Computed values

* Li2ZrO3 in Cmmm: HSE calculated E_gap 5.2 eV [expt.: Li2ZrO3 (C2/c): smallest direct gap 5.5 eV (powder, UV-vis diffuse reflectance)]
* InSbF6 in C2/m: PBE0 calculated largest eigenvalue gap in the neighborhood of the Fermi level 4.864 eV, calculated energy of the lowest unoccupied state relative to the highest occupied state 4.864 eV
* MgHfZrAg in P4mm, (110) face, slab thickness = 8.9 Å: r²SCAN N(E) within ~0.2 eV of EF 0.851 states/eV per atom
* CaTi2O4 in Cmcm, Cd(Ti), 1 of 12 replaced: PET-MAD-S 1.6 (machine-learned potential) substitutional energy 3.9 eV
* LuBiO4 in P2/c, (010) face, slab thickness = 10.8 Å: EV93 (remark: doubtful: the cells may differ in a second way, such as a distortion that only some of them made, so their differences needn't come from the stated change) IP 6.6 eV
* Nb4W3 in R-3m: r²SCAN length of lattice vector a 4.575 Å, cell length c 19.58 Å
* Ba2PtNi in R3m, (11-20) surface, 4.3 Å film: GGA-PBEsol N(E) within ~0.2 eV of EF 1.224 states/eV per atom, highest spin moment of any atom 0.000 μ_B, spin polarisation of the electronic states near the Fermi level -3.31 %
* In2Te5(I) in Cc: HSE06+D3(BJ) calculated largest eigenvalue gap in the neighborhood of the Fermi level 1.251 eV, calculated energy of the lowest unoccupied state relative to the highest occupied state 1.251 eV